First-principles data

Ag2RuBr6 in R-3 | optPBE-vdW | calculated energy gap: 0.0 eV
C4H10F4PbS2 in P21/c | SCAN0 | calculated energy gap: 4.7 eV
tungsten iron silicide WFe₃Si₂ in P4/mmm, no. 123 | r2SCAN+rVV10 | calculated energy gap: 0.0 eV
Cu₂MgSiS₄ in Pmn2₁, no. 31, (001) biaxial strain, ε = +1% | PBEsol | calculated energy gap: 1.7 eV; vs experiment: unstrained Cu2MgSiS4 (orthorhombic, Pmn21): band gap 3.2 eV
AsOF in Cc, no. 9 | DD-RSH-CAM | calculated energy gap: 7.7 eV
GeBi₂Te₄ in R3̄m, no. 166, uniaxial strain ∥ [112̄0]: -3.6% | HSE06 | calculated energy gap: 0.9 eV; vs experiment: unstrained GeBi2Te4 (R-3m): band gap 0.18 eV
intermetallic Ti₆Cr₇ in R3̄m, no. 166 | r²SCAN | calculated energy gap: 0.0 eV
hexagonal diamond Si in P6₃/mmc, no. 194, +2.25% shear deformation between [112̄0] and [0001] | LDA | calculated energy gap: 0.3 eV; vs experiment: unstrained Si (4-layer polytype, P63/mmc): band gap 1.2 eV (optical transmission)
TaW6Mo in P4/mmm | PBEsol+DMFT | calculated energy gap: 0.0 eV
cubic perovskite SrTaO3 in Pm-3m, +1.5% biaxial strain in the (110) plane | v2-sregTM | calculated energy gap: 0.0 eV
Ca₃SiO in Imma, no. 74, uniaxial strain ∥ [010]: -1% | HSE06 | calculated energy gap: 0.5 eV; vs experiment: unstrained Ca3SiO (Imma): band gap 0.87 eV (powder, diffuse reflectance)
CdSiSbAs in I2₁2₁2₁, no. 24 | PBE0 | calculated energy gap: 1.4 eV
lanthanum copper zirconium sulfide La₃CuZrS₇ in P6₃, no. 173, (101̄0) biaxial strain, ε = +1.2% | HISS | calculated energy gap: 3.2 eV
Nb2W7 in P-3m1 | HSE06 | calculated energy gap: 0.0 eV
intermetallic Mo₃Sn in Pm3̄n, no. 223, at the lattice parameters of Cr₃Sn | v2-sregTM | calculated energy gap: 0.0 eV
Al₂PdCo₂IrMn₂ in P4̄m2, no. 115 | optPBE-vdW | calculated energy gap: 0.0 eV